Relaxed structures from a DFT study of Pb on Ca's site in CaF2 (Fm-3m)

They can include metastable forms and reference structures, such as a clean host or a free molecule. Learned potentials proposed many of the starting structures, and made any amorphous part.

A periodic cell (Ca38F78Pb), relaxed in r2SCAN:
117
Lattice="-8.1575 5.4383 8.1575 -8.1575 -8.1575 5.4383 8.1575 5.4383 8.1575" pbc="T T T"
F -1.433 -1.433 1.433
Ca -2.746 0.001 2.744
F -4.071 -4.072 4.076
F -4.087 -1.359 4.088
F -1.358 -1.357 4.096
F -4.086 1.362 4.085
F -1.36 1.36 4.1
F 1.359 1.359 4.098
Pb -8.158 -8.156 5.438
Ca -5.414 -5.413 5.437
Ca -2.717 -2.715 5.442
Ca -5.444 -0.002 5.443
Ca 0.001 0.002 5.445
Ca -2.716 2.72 5.442
Ca 2.716 2.718 5.442
F -6.726 4.007 6.727
F -6.798 -4.062 6.795
F -4.074 -4.071 6.8
F -6.801 -1.36 6.799
F -4.079 -1.359 6.796
F -1.359 -1.359 6.798
F -6.8 1.342 6.799
F -4.073 1.351 6.797
F -1.36 1.36 6.804
F 1.359 1.361 6.806
F -4.059 4.078 6.8
F -1.353 4.079 6.798
F 1.354 4.079 6.796
F 4.058 4.079 6.801
F -6.727 -6.728 6.874
Ca -8.157 -5.414 8.182
Ca -5.443 -2.717 8.153
Ca -8.158 -0.005 8.161
Ca -2.716 -0.004 8.155
Ca -5.413 2.692 8.158
Ca 0 2.723 8.153
Ca -2.712 5.438 8.157
Ca 2.711 5.439 8.159
F -9.517 -4.073 9.522
F -6.797 -4.072 9.524
F -4.086 -4.081 9.51
F -9.517 -1.366 9.521
F -6.797 -1.366 9.517
F -4.087 -1.359 9.511
F -1.359 -1.361 9.498
F -9.517 1.34 9.518
F -6.798 1.341 9.519
F -4.07 1.354 9.519
F -1.361 1.365 9.512
F 1.361 1.365 9.509
F -4.06 4.081 9.518
F -1.354 4.078 9.516
F 1.351 4.078 9.518
F 4.059 4.081 9.516
F -6.726 4.005 9.587
Ca -8.158 -2.715 10.881
Ca -2.745 -2.719 10.851
Ca -10.874 -0.004 10.878
Ca -5.443 -0.002 10.877
Ca 0 0.025 10.854
Ca -8.158 2.693 10.902
Ca -2.716 2.722 10.878
Ca 2.715 2.723 10.877
Ca -5.413 5.439 10.904
Ca -0.001 5.434 10.873
F -12.218 -1.362 12.238
F -9.51 -1.359 12.237
F -6.804 -1.358 12.239
F -4.099 -1.361 12.236
F -1.432 -1.285 12.167
F -9.52 1.355 12.245
F -6.797 1.354 12.243
F -4.088 1.366 12.236
F -1.36 1.379 12.235
F 1.359 1.38 12.236
F -4.072 4.078 12.244
F -1.361 4.085 12.237
F 1.359 4.086 12.234
F -4.071 6.8 12.245
F -1.362 6.792 12.23
F 1.359 6.792 12.232
F -6.799 4.08 12.255
Ca -8.159 -0.003 13.601
Ca -2.744 0.026 13.596
Ca -5.442 2.724 13.599
Ca 0 2.724 13.594
Ca -2.715 5.436 13.601
Ca -0.002 8.133 13.572
F -9.517 1.359 14.948
F -1.432 9.446 14.881
F -12.217 -1.36 14.953
F -9.513 -1.36 14.958
F -6.806 -1.359 14.957
F -4.1 -1.359 14.955
F -1.432 -1.288 15.028
F -6.798 1.359 14.951
F -4.085 1.368 14.957
F -1.358 1.377 14.956
F -6.8 4.078 14.956
F -4.079 4.079 14.958
F -1.357 4.079 14.955
F -4.085 6.79 14.955
F -1.36 6.782 14.96
Ca -10.874 0.001 16.312
Ca -5.442 0 16.312
Ca -8.159 2.717 16.309
Ca -2.714 2.722 16.312
Ca -5.442 5.434 16.313
Ca -2.745 8.132 16.317
F -9.518 1.36 17.656
F -6.798 1.359 17.655
F -4.072 1.357 17.67
F -6.8 4.076 17.659
F -4.072 4.078 17.666
F -4.087 6.792 17.679
Ca -5.413 2.719 19.01
F -6.726 4.152 20.322

A periodic cell (Ca38F78Pb, charge -2), relaxed in r2SCAN:
117
Lattice="-8.1575 5.4383 8.1575 -8.1575 -8.1575 5.4383 8.1575 5.4383 8.1575" pbc="T T T"
Pb -0.2 -0.193 0.196
F -2.516 -2.509 2.51
Ca -2.708 -0.136 2.7
F -4.121 -4.127 4.113
F -4.154 -1.327 4.143
F -4.076 1.348 4.07
F -1.35 1.364 4.132
F -1.276 -1.279 4.212
F 1.374 1.368 4.175
Ca -2.716 -2.715 5.343
Ca -5.446 0.004 5.442
Ca -2.72 2.694 5.434
Ca -5.467 -5.471 5.45
Ca 0.021 0.025 5.478
Ca 2.732 2.72 5.471
F -6.68 3.874 6.677
F -6.821 -4.056 6.809
F -4.081 -4.08 6.79
F -6.788 -1.388 6.786
F -4.075 -1.374 6.801
F -1.372 -1.367 6.818
F -6.8 1.286 6.79
F -4.07 1.336 6.799
F -1.363 1.357 6.834
F -4.033 4.054 6.804
F -1.346 4.053 6.802
F 1.33 4.075 6.797
F 4.03 4.096 6.793
F 1.368 1.37 6.852
F -6.683 -6.692 7.02
Ca -5.435 -2.738 8.139
Ca -8.141 -0.043 8.133
Ca -8.165 -5.431 8.194
Ca -2.718 -0.025 8.161
Ca -5.422 2.688 8.16
Ca 0.001 2.707 8.188
Ca -2.7 5.425 8.151
F -9.449 1.205 9.434
F 3.926 4.16 9.436
F -9.531 -4.083 9.53
F -6.795 -4.078 9.535
F -4.095 -4.091 9.501
F -9.527 -1.41 9.517
F -6.799 -1.394 9.506
F -4.106 -1.362 9.507
F -1.376 -1.379 9.491
F -6.799 1.315 9.496
F -4.069 1.343 9.522
F -1.376 1.35 9.529
F 1.338 1.35 9.541
F -4.022 4.069 9.523
F -1.351 4.067 9.528
F 1.317 4.075 9.522
F -6.627 3.945 9.642
Ca -8.299 2.734 10.85
Ca -8.174 -2.726 10.874
Ca -2.758 -2.723 10.862
Ca -5.471 0.013 10.863
Ca -0.009 -0.018 10.9
Ca -10.881 0.052 10.87
Ca -2.717 2.716 10.883
Ca 2.777 2.715 10.875
Ca -5.421 5.429 10.91
Ca -0.002 5.431 10.876
F -1.579 -1.239 12.127
F -9.49 -1.383 12.232
F -6.834 -1.347 12.214
F -4.171 -1.343 12.222
F -6.813 1.369 12.219
F -4.102 1.373 12.23
F -1.373 4.099 12.241
F 1.342 4.117 12.23
F -1.37 6.788 12.216
F 1.357 6.797 12.226
F -12.133 -1.395 12.252
F -9.485 1.282 12.287
F -1.377 1.4 12.252
F 1.334 1.462 12.262
F -6.792 4.093 12.265
F -4.063 4.076 12.254
F -4.068 6.805 12.25
Ca -5.487 -2.694 13.568
Ca -8.156 -0.01 13.595
Ca -2.76 0.019 13.605
Ca -5.467 2.725 13.574
Ca -0.007 2.729 13.591
Ca -2.724 5.456 13.619
Ca -0.013 8.136 13.575
F -1.497 9.39 14.783
F -4.132 -1.347 14.941
F -6.801 1.348 14.933
F -9.533 1.353 14.925
F -6.803 4.066 14.935
F -1.35 6.761 14.945
F -12.195 -1.381 14.96
F -9.507 -1.367 14.955
F -6.82 -1.359 14.957
F -4.106 1.382 14.958
F -1.372 1.415 14.965
F -4.092 4.076 14.955
F -1.374 4.077 14.951
F -4.077 6.796 14.969
F -1.502 -1.191 15.092
Ca -10.882 0.002 16.293
Ca -5.435 -0.013 16.314
Ca -8.181 2.701 16.289
Ca -2.734 2.719 16.324
Ca -5.465 5.409 16.326
Ca -2.712 8.167 16.452
F -6.811 1.344 17.622
F -9.53 1.352 17.613
F -6.842 4.038 17.579
F -4.156 6.721 17.639
F -4.081 1.339 17.674
F -4.088 4.052 17.674
Ca -5.45 2.704 19.047
F -6.489 4.377 20.081

A periodic cell (Ca38F78Pb, charge -4, atomic moments summing to 0.8 μB), relaxed in r2SCAN:
117
Lattice="-8.1575 5.4383 8.1575 -8.1575 -8.1575 5.4383 8.1575 5.4383 8.1575" pbc="T T T"
F -2.381 -2.336 2.33
Ca -2.769 -0.056 2.672
F -4.069 -4.093 4.077
F -4.141 -1.336 4.125
F -4.091 1.352 4.098
F -1.265 -1.273 4.196
F 1.39 1.357 4.157
F -1.283 1.344 4.26
Ca -2.687 -2.682 5.339
Ca -5.443 -5.449 5.429
Ca -2.699 2.685 5.425
Ca 2.736 2.729 5.44
Ca -5.423 0.029 5.453
Ca 0.039 0.02 5.49
F -6.599 3.911 6.609
F -4.054 -4.061 6.769
F -6.786 -4.025 6.795
F -6.742 -1.359 6.793
F -4.044 -1.361 6.794
F -1.35 -1.359 6.795
F -6.76 1.306 6.803
F -4.039 1.341 6.815
F -4.001 4.075 6.791
F -1.362 4.06 6.798
F 1.244 4.055 6.778
F 3.837 4.125 6.815
F -1.35 1.348 6.879
F 1.387 1.373 6.856
F -6.587 -6.623 6.978
Ca -8.205 -5.494 8.113
Ca -5.426 -2.748 8.135
Ca -8.12 -0.048 8.142
Ca -2.688 -0.036 8.238
Ca -5.441 2.734 8.151
Ca -0.011 2.7 8.19
F -1.277 -1.454 9.396
F -9.465 1.211 9.403
F -9.51 -4.09 9.521
F -6.803 -4.101 9.503
F -4.082 -4.066 9.49
F -9.519 -1.42 9.505
F -6.792 -1.418 9.508
F -4.143 -1.379 9.465
F -6.795 1.278 9.493
F -4.078 1.373 9.506
F -1.336 1.388 9.516
F -3.976 4.085 9.512
F -1.356 4.088 9.527
F 1.252 4.063 9.546
F 3.826 4.114 9.453
F 1.333 1.329 9.556
F -6.536 3.869 9.72
Ca -8.179 -2.742 10.847
Ca -10.859 0.046 10.835
Ca -8.261 2.808 10.767
Ca -2.77 -2.648 10.927
Ca -5.42 0.014 10.87
Ca -2.699 2.675 10.899
Ca 2.738 2.711 10.874
Ca -5.434 5.44 10.866
Ca -0.025 5.465 10.887
Ca -0.103 -0.08 10.967
F -2.38 -0.376 11.265
F -12.136 -1.368 12.225
F -9.515 -1.369 12.204
F -6.907 -1.342 12.194
F -9.485 1.328 12.208
F -6.817 1.391 12.192
F -4.132 1.424 12.249
F -4.047 4.103 12.243
F -1.362 4.147 12.241
F 1.363 4.147 12.227
F -4.06 6.817 12.235
F -1.362 6.813 12.202
F 1.351 6.822 12.244
F -4.333 -1.389 12.287
F -1.27 1.526 12.292
F 1.387 1.455 12.269
F -6.782 4.111 12.296
Ca -8.171 0.021 13.548
Ca -2.76 -0.032 13.544
Ca -10.855 -2.718 13.586
Ca -5.589 -2.718 13.588
Pb -0.799 -2.698 13.607
Ca -5.447 2.743 13.559
Ca 0.04 2.774 13.596
Ca -2.696 5.484 13.617
Ca -0.039 8.209 13.615
F -2.042 8.903 14.315
F -12.156 -1.358 14.942
F -4.327 -1.408 14.926
F -9.522 -1.339 14.933
F -9.521 1.373 14.853
F -6.784 1.351 14.886
F -4.099 1.385 14.934
F -1.29 1.496 14.909
F -6.762 4.079 14.948
F -4.069 4.082 14.95
F -1.251 6.655 14.936
F -6.913 -1.333 14.96
F -1.353 4.078 14.954
F -4.083 6.782 14.969
F -2.098 -0.693 15.638
Ca -10.86 0.033 16.308
Ca -5.421 -0.008 16.299
Ca -8.124 2.699 16.252
Ca -2.695 2.674 16.278
Ca -5.448 5.418 16.34
Ca -2.766 8.208 16.369
F -9.437 1.364 17.481
F -6.762 1.367 17.582
F -6.791 4.048 17.6
F -4.051 4.056 17.649
F -4.059 1.347 17.669
F -4.142 6.74 17.655
Ca -5.439 2.72 19.033
F -6.535 4.301 20.164

A periodic cell (Ca38F78Pb, charge -3, atomic moments summing to 0.4 μB), relaxed in r2SCAN:
117
Lattice="-8.1575 5.4383 8.1575 -8.1575 -8.1575 5.4383 8.1575 5.4383 8.1575" pbc="T T T"
F -2.386 -2.37 2.356
Ca -2.759 -0.103 2.679
F -4.087 -4.103 4.086
F -4.143 -1.346 4.125
F -4.071 1.35 4.075
F 1.377 1.377 4.146
F -1.273 -1.256 4.184
F -1.332 1.377 4.183
Ca -2.692 -2.692 5.345
Ca -5.465 -5.46 5.432
Ca -5.422 0.013 5.443
Ca -2.717 2.694 5.442
Ca 0.014 0.031 5.477
Ca 2.74 2.728 5.451
F -6.719 3.959 6.662
F -4.063 -4.067 6.774
F -6.789 -4.039 6.814
F -6.757 -1.362 6.793
F -4.048 -1.363 6.79
F -1.357 -1.361 6.791
F -6.784 1.315 6.771
F -4.062 1.344 6.811
F 1.378 1.372 6.844
F -4.048 4.07 6.793
F -1.365 4.065 6.804
F 1.297 4.068 6.791
F 3.965 4.082 6.801
F -6.716 -6.685 6.927
F -1.362 1.354 6.851
Ca -5.419 -2.736 8.141
Ca -8.136 -0.036 8.126
Ca -8.151 -5.428 8.181
Ca -2.696 -0.034 8.234
Ca -5.466 2.735 8.154
Ca -0.011 2.709 8.181
Ca -2.716 5.435 8.152
F -1.277 -1.467 9.399
F -9.459 1.214 9.405
F -9.526 -4.082 9.535
F -6.785 -4.077 9.533
F -4.07 -4.072 9.509
F -9.528 -1.409 9.506
F -6.804 -1.403 9.506
F -4.145 -1.376 9.465
F -6.801 1.277 9.479
F 1.329 1.329 9.546
F -4.087 1.376 9.498
F -1.339 1.396 9.5
F -3.994 4.083 9.512
F -1.365 4.084 9.524
F 1.266 4.059 9.536
F 3.837 4.113 9.467
F -6.558 3.851 9.739
Ca -10.87 0.048 10.849
Ca -8.251 2.763 10.813
Ca -8.179 -2.722 10.864
Ca -2.761 -2.62 10.906
Ca -0.096 -0.051 10.931
Ca -5.429 0.018 10.863
Ca -2.714 2.667 10.895
Ca 2.73 2.701 10.885
Ca -5.459 5.435 10.861
Ca -0.024 5.439 10.878
F -2.388 -0.351 11.23
F -12.153 -1.374 12.235
F -9.522 -1.369 12.218
F -6.891 -1.346 12.207
F -9.492 1.319 12.239
F -6.822 1.387 12.194
F -4.149 1.419 12.249
F -4.069 4.098 12.235
F -1.373 4.126 12.239
F 1.348 4.121 12.234
F -4.076 6.813 12.232
F -1.372 6.799 12.201
F 1.369 6.794 12.211
F -4.32 -1.4 12.274
F 1.361 1.443 12.27
F -1.292 1.502 12.327
F -6.796 4.121 12.303
Ca -2.76 -0.026 13.498
Ca -5.53 -2.718 13.592
Pb -0.73 -2.716 13.579
Ca -8.168 0.011 13.557
Ca -5.461 2.741 13.561
Ca 0.019 2.752 13.617
Ca -2.724 5.457 13.599
Ca 0.003 8.142 13.561
F -1.63 9.224 14.642
F -12.207 -1.362 14.948
F -6.865 -1.351 14.95
F -4.188 -1.367 14.944
F -9.522 -1.349 14.937
F -6.784 1.343 14.899
F -9.524 1.36 14.886
F -4.084 1.368 14.935
F -6.789 4.078 14.947
F -4.089 4.078 14.948
F -1.328 6.712 14.922
F -1.337 1.438 14.974
F -1.37 4.077 14.951
F -4.081 6.787 14.964
F -1.619 -1.076 15.251
Ca -10.879 0.021 16.298
Ca -5.419 -0.013 16.286
Ca -8.144 2.683 16.26
Ca -2.725 2.697 16.298
Ca -5.458 5.41 16.336
Ca -2.76 8.179 16.405
F -9.486 1.337 17.556
F -6.779 1.338 17.595
F -6.801 4.032 17.593
F -4.077 1.339 17.67
F -4.069 4.053 17.663
F -4.152 6.736 17.655
Ca -5.461 2.717 19.042
F -6.557 4.308 20.155

A periodic cell (Ca38F78Pb, charge -1, atomic moments summing to 0.5 μB), relaxed in r2SCAN:
117
Lattice="-8.1575 5.4383 8.1575 -8.1575 -8.1575 5.4383 8.1575 5.4383 8.1575" pbc="T T T"
Pb -0.006 -0.006 0.005
F -1.763 -1.741 1.754
Ca -2.749 -0.002 2.742
F -4.069 -4.071 4.076
F -4.091 -1.355 4.091
F -4.092 1.369 4.09
F -1.359 1.365 4.115
F 1.364 1.362 4.135
F -1.332 -1.33 4.197
Ca -5.416 -5.421 5.428
Ca -2.713 -2.707 5.427
Ca -5.442 0.003 5.442
Ca -2.714 2.715 5.444
Ca 0.007 0.007 5.462
Ca 2.717 2.721 5.451
F -6.696 3.951 6.7
F -6.803 -4.055 6.804
F -4.07 -4.066 6.799
F -6.794 -1.365 6.796
F -4.08 -1.36 6.798
F -1.366 -1.359 6.831
F -6.796 1.321 6.795
F -4.066 1.343 6.8
F -1.359 1.361 6.817
F 1.364 1.366 6.829
F -4.04 4.066 6.799
F -1.345 4.071 6.801
F 1.344 4.077 6.796
F 4.04 4.083 6.795
F -6.689 -6.702 6.949
Ca -5.444 -2.724 8.149
Ca -8.156 -5.42 8.183
Ca -8.153 -0.018 8.154
Ca -2.713 -0.01 8.165
Ca -5.408 2.695 8.156
Ca -0.001 2.718 8.168
Ca -2.694 5.433 8.162
F -9.519 -4.085 9.527
F -6.793 -4.075 9.528
F -4.09 -4.085 9.504
F -9.517 -1.406 9.518
F -6.796 -1.376 9.513
F -4.096 -1.359 9.505
F -1.367 -1.367 9.503
F -9.495 1.241 9.487
F -6.792 1.33 9.511
F -4.066 1.351 9.522
F -1.364 1.362 9.52
F 1.356 1.363 9.524
F -4.022 4.076 9.521
F -1.348 4.074 9.527
F 1.314 4.083 9.52
F 3.948 4.112 9.494
F -6.635 3.982 9.614
Ca -8.157 -2.723 10.876
Ca -2.755 -2.718 10.851
Ca -10.869 -0.004 10.876
Ca -5.448 0.001 10.871
Ca 0.005 0.007 10.872
Ca -8.164 2.712 10.884
Ca -2.71 2.72 10.883
Ca 2.711 2.726 10.878
Ca -5.404 5.439 10.904
Ca -0.002 5.443 10.877
F -1.522 -1.263 12.143
F -9.475 -1.362 12.234
F -6.812 -1.353 12.227
F -4.137 -1.355 12.232
F -9.514 1.358 12.232
F -6.794 1.359 12.236
F -4.092 1.37 12.232
F -1.366 1.39 12.244
F -4.062 4.08 12.25
F -1.363 4.096 12.241
F 1.357 4.125 12.235
F -1.365 6.796 12.225
F 1.36 6.805 12.227
F -12.112 -1.388 12.258
F 1.339 1.474 12.265
F -6.791 4.088 12.253
F -4.068 6.806 12.25
Ca -5.466 -2.711 13.591
Ca -8.159 0.004 13.587
Ca -2.751 0.025 13.598
Ca -5.446 2.731 13.59
Ca -0.005 2.736 13.599
Ca -2.715 5.444 13.605
Ca -0.002 8.14 13.571
F -1.472 9.421 14.804
F -9.523 1.356 14.926
F -6.8 1.36 14.938
F -6.793 4.08 14.926
F -1.356 6.774 14.949
F -12.199 -1.362 14.959
F -9.503 -1.355 14.957
F -6.814 -1.349 14.953
F -4.119 -1.344 14.956
F -4.093 1.378 14.954
F -1.363 1.399 14.959
F -4.078 4.081 14.957
F -1.364 4.084 14.957
F -4.088 6.786 14.954
F -1.464 -1.232 15.056
Ca -10.875 0 16.304
Ca -5.445 0.006 16.311
Ca -8.165 2.715 16.295
Ca -2.717 2.717 16.313
Ca -5.446 5.429 16.326
Ca -2.744 8.14 16.327
F -9.521 1.359 17.619
F -6.8 1.357 17.64
F -6.825 4.053 17.564
F -4.068 1.353 17.666
F -4.068 4.076 17.664
F -4.091 6.791 17.677
Ca -5.411 2.722 19.015
F -6.42 4.437 20.025

A periodic cell (Ca38F78Pb, charge +1, atomic moments summing to 1 μB), relaxed in r2SCAN:
117
Lattice="-8.1575 5.4383 8.1575 -8.1575 -8.1575 5.4383 8.1575 5.4383 8.1575" pbc="T T T"
F -1.347 -1.347 1.353
Ca -2.758 0.001 2.759
F -4.071 -4.071 4.076
F -4.086 -1.362 4.087
F -1.362 -1.359 4.061
F -4.087 1.362 4.085
F -1.362 1.366 4.057
F 1.364 1.365 4.056
Ca -5.401 -5.399 5.436
Ca -2.716 -2.716 5.447
Ca -5.445 -0.009 5.441
Ca 0 0.003 5.435
Ca -2.716 2.721 5.439
Ca 2.717 2.723 5.439
F -6.811 -6.807 6.787
F -6.795 -4.095 6.796
F -4.075 -4.071 6.802
F -6.806 -1.36 6.798
F -4.08 -1.359 6.797
F -1.354 -1.36 6.798
F -6.797 1.376 6.797
F -4.075 1.353 6.794
F -1.359 1.36 6.782
F 1.359 1.36 6.784
F -6.81 4.087 6.81
F -4.1 4.076 6.794
F -1.369 4.084 6.795
F 1.369 4.084 6.794
F 4.102 4.076 6.796
Ca -2.715 -0.001 8.146
Ca 0 2.729 8.141
Ca -8.156 -5.394 8.196
Ca -5.445 -2.709 8.155
Ca -8.157 0.004 8.161
Ca -5.4 2.678 8.156
Ca -2.723 5.438 8.158
Ca 2.723 5.438 8.157
F -9.517 -4.063 9.522
F -6.796 -4.064 9.523
F -4.086 -4.081 9.508
F -4.085 -1.356 9.51
F -1.363 -1.36 9.531
F -9.516 -1.345 9.52
F -6.798 -1.344 9.517
F -9.518 1.383 9.522
F -6.795 1.383 9.525
F -4.071 1.352 9.518
F -1.361 1.365 9.502
F 1.361 1.364 9.5
F -6.81 4.091 9.506
F -4.102 4.076 9.52
F -1.368 4.075 9.51
F 1.368 4.076 9.512
F 4.101 4.076 9.519
Ca -2.758 -2.718 10.837
Ca -0.001 0.038 10.832
Ca -8.156 -2.704 10.886
Ca -10.874 0.001 10.88
Ca -5.441 -0.001 10.88
Ca -8.157 2.68 10.922
Ca -2.716 2.72 10.872
Ca 2.716 2.719 10.873
Ca -5.399 5.438 10.917
Ca -0.002 5.423 10.866
F -12.258 -1.357 12.234
F -9.526 -1.357 12.241
F -6.79 -1.356 12.243
F -4.057 -1.356 12.233
F -1.35 -1.37 12.246
F -1.363 1.338 12.228
F 1.361 1.337 12.23
F -4.087 1.367 12.235
F -6.795 4.079 12.221
F -4.073 4.074 12.243
F -1.36 4.063 12.236
F 1.358 4.064 12.233
F -4.072 6.801 12.245
F -1.361 6.783 12.23
F 1.359 6.782 12.231
F -9.519 1.355 12.253
F -6.796 1.354 12.251
Pb -0.002 -2.716 13.593
Ca -8.158 -0.009 13.611
Ca -2.757 0.04 13.596
Ca -5.443 2.721 13.607
Ca 0 2.714 13.592
Ca -2.714 5.428 13.597
Ca -0.002 8.115 13.556
F -1.347 -1.369 14.944
F -12.26 -1.357 14.956
F -9.527 -1.365 14.958
F -6.789 -1.365 14.958
F -4.058 -1.356 14.959
F -1.362 1.344 14.957
F -9.517 1.359 14.969
F -6.799 1.359 14.971
F -4.083 1.365 14.958
F -6.804 4.079 14.954
F -4.078 4.078 14.956
F -1.352 4.079 14.954
F -4.083 6.79 14.951
F -1.363 6.814 14.957
F -1.347 9.525 14.966
Ca -10.875 -0.004 16.314
Ca -5.442 -0.002 16.315
Ca -8.157 2.716 16.319
Ca -2.713 2.728 16.312
Ca -5.442 5.435 16.305
Ca -2.757 8.119 16.316
F -9.522 1.354 17.696
F -6.796 1.353 17.696
F -4.071 1.358 17.668
F -6.796 4.078 17.691
F -4.071 4.081 17.666
F -4.087 6.791 17.677
Ca -5.401 2.719 18.993
F -6.809 4.067 20.4

A periodic cell (Ca38F78Pb, charge -2), relaxed in r2SCAN:
117
Lattice="-8.1575 5.4383 8.1575 -8.1575 -8.1575 5.4383 8.1575 5.4383 8.1575" pbc="T T T"
F -1.472 -1.517 1.456
Ca -2.7 -0.007 2.698
F -4.07 -4.066 4.077
F -1.366 -1.381 4.122
F -4.083 -1.35 4.088
F -4.081 1.359 4.064
F -1.349 1.317 4.16
F 1.34 1.324 4.193
Ca -2.736 -2.724 5.446
Ca -5.436 0.032 5.438
Ca -2.7 2.686 5.414
Ca 2.693 2.698 5.429
Ca -5.396 -5.534 5.452
Ca 0.008 -0.017 5.465
F -4.03 3.982 6.704
F -4.074 -4.064 6.806
F -6.819 -3.959 6.777
F -4.086 -1.359 6.793
F -1.367 -1.371 6.804
F -6.789 -1.298 6.794
F -4.071 1.342 6.801
F -6.772 1.404 6.79
F -1.358 1.353 6.83
F -1.376 4.072 6.8
F 1.309 4.069 6.797
F 3.96 4.077 6.807
F 1.357 1.357 6.854
F -6.5 -6.437 7.157
Pb -7.82 5.203 7.91
Ca -5.457 -2.731 8.14
Ca -8.142 0.012 8.149
Ca -8.175 -5.434 8.163
Ca -2.734 0.001 8.151
Ca -0.018 2.73 8.165
Ca -5.413 2.798 8.177
Ca -2.815 5.426 8.152
Ca 2.681 5.436 8.159
F -9.524 -4.078 9.523
F -6.804 -4.079 9.53
F -4.089 -4.076 9.519
F -9.511 -1.376 9.507
F -6.806 -1.388 9.515
F -4.102 -1.36 9.5
F -1.371 -1.351 9.457
F -9.513 1.309 9.507
F -6.801 1.294 9.517
F -4.078 1.335 9.528
F -1.378 1.371 9.513
F 1.354 1.376 9.521
F -1.334 4.084 9.524
F 1.344 4.079 9.528
F 4.028 4.078 9.517
F -3.95 3.989 9.585
F -6.696 3.861 9.738
Ca -5.4 5.452 10.782
Ca -8.173 -2.726 10.881
Ca -2.76 -2.703 10.865
Ca -10.852 0.011 10.852
Ca -5.451 -0.004 10.87
Ca -0.027 0.032 10.853
Ca -8.183 2.688 10.91
Ca -2.697 2.702 10.91
Ca 2.711 2.721 10.899
Ca -0.01 5.456 10.874
F -1.477 -1.264 12.079
F -9.491 -1.369 12.234
F -6.814 -1.365 12.232
F -4.132 -1.365 12.232
F -12.103 -1.301 12.152
F -4.084 1.351 12.238
F -1.348 1.396 12.248
F 1.352 1.436 12.24
F -1.359 4.107 12.24
F 1.365 4.127 12.232
F -1.363 6.812 12.245
F 1.349 6.819 12.235
F -9.528 1.339 12.254
F -6.8 1.337 12.25
F -6.806 4.063 12.298
F -4.071 4.077 12.252
F -4.074 6.804 12.254
F -13.577 -2.692 13.624
Ca -8.165 -0.017 13.603
Ca -2.702 -0.023 13.597
Ca -5.437 2.722 13.587
Ca 0.01 2.752 13.595
Ca -2.728 5.449 13.595
Ca -0.014 8.199 13.63
F -1.638 9.377 14.808
F -4.169 -1.377 14.935
F -9.507 1.365 14.944
F -4.081 1.361 14.943
F -1.359 1.45 14.938
F -9.473 -1.356 14.959
F -6.813 -1.351 14.962
F -12.038 -1.299 15.015
F -6.796 1.355 14.955
F -6.786 4.068 14.963
F -4.081 4.079 14.955
F -1.364 4.106 14.955
F -4.089 6.784 14.961
F -1.355 6.764 14.965
F -1.609 -1.122 15.195
Ca -10.851 0.029 16.339
Ca -5.433 0.01 16.317
Ca -8.14 2.72 16.319
Ca -2.721 2.717 16.306
Ca -5.445 5.43 16.328
Ca -2.755 8.148 16.324
F -9.501 1.392 17.64
F -6.807 4.078 17.622
F -6.772 1.36 17.686
F -4.069 1.367 17.654
F -4.073 4.084 17.65
F -4.096 6.794 17.685
Ca -5.412 2.732 19.11
F -6.684 4.309 20.174

A periodic cell (Ca19F40Pb, charge -4, atomic moments summing to 0.8 μB), relaxed in r2SCAN with forces of up to 0.13 eV/Å left:
60
Lattice="-2.7192 5.4383 8.1575 8.1575 5.4383 2.7192 -8.1575 5.4383 -2.7192" pbc="T T T"
F -4.045 6.701 -1.345
F -6.611 7.02 -1.183
Ca -2.723 8.127 -0.067
Ca -2.727 2.754 -0.032
Ca -5.498 5.465 -0.001
Pb -0.463 10.246 0.043
F -1.326 6.684 1.187
F -1.333 4.147 1.298
F -4.039 4.184 1.288
F -4.147 6.843 1.278
F 1.336 4.113 1.383
F 1.27 6.719 1.383
F 4.01 6.765 1.35
F -4.293 9.742 1.407
F 3.926 4.129 1.513
F -6.779 6.889 1.453
F 1.968 9.001 1.907
F -2.328 8.586 2.253
Ca -2.665 5.573 2.623
Ca -0.022 2.736 2.731
Ca 2.636 5.549 2.742
Ca -5.329 8.239 2.741
Ca -0.057 8.236 2.658
Ca -2.635 10.816 2.665
F -9.088 9.192 3.724
F -3.966 12.246 3.948
F -1.388 4.17 3.955
F -4.007 6.833 3.986
F -1.297 6.804 4.039
F 3.953 6.935 4.019
F 1.289 4.133 4.077
F 1.32 6.901 4.126
F -6.613 9.632 4.055
F -3.998 9.586 4.149
F -1.236 9.633 4.224
F -1.312 12.298 4.22
F 1.398 9.644 4.253
F 6.494 7.135 4.364
Ca 0.007 5.485 5.444
Ca -2.648 8.169 5.409
Ca -5.302 11.001 5.421
Ca -2.777 13.688 5.439
Ca 2.763 8.249 5.489
Ca 0.053 10.975 5.513
F -4.324 7.143 6.502
F 4.172 9.675 6.628
F -1.171 6.956 6.69
F -6.581 9.563 6.677
F 1.441 6.833 6.777
F -1.28 9.526 6.843
F -3.957 9.589 6.794
F 1.344 9.626 6.843
F -3.874 12.14 6.778
F 1.488 12.31 6.845
F -1.234 12.166 6.917
Ca -2.641 10.848 8.142
Ca 0.09 8.167 8.193
Ca 0.075 13.622 8.173
Ca 2.81 10.792 8.262
F 3.024 8.46 8.433
